DFT results

| compound | space group | case | theory | remark | V/N [A^3/atom] | measured |
|---|---|---|---|---|---|---|
| Bi2Sb2Se3 | R-3m | - | PET-OMAD-S+D3(BJ) (machine-learned potential) | - | 27.0 | - |
| MgMnSn2O6 | R3 | - | SevenNet-l3i5 (machine-learned potential) | - | 12.1 | - |
| LaSeCl | Pnma | - | r²SCAN | - | 25.4 | - |
| PdAu4 | Immm | - | HSEsol | - | 16.4 | - |
| Lu2AsTe | P6_3/mmc | - | HSE | - | 25.2 | - |
| PtNiCuAl | Pmmm | - | LDA | - | 12.1 | - |
| Fe3Cu5 | P2/m | - | GGA-PBEsol | doubtful | 11.4 | - |
| scheelite-type BaMoO4 | I4_1/a | uniaxial [100] strain of -3% | HSE | - | 16.7 | unstrained BaMoO4 (I41/a): volume 16.67 Å³/atom (298 K, diffraction) |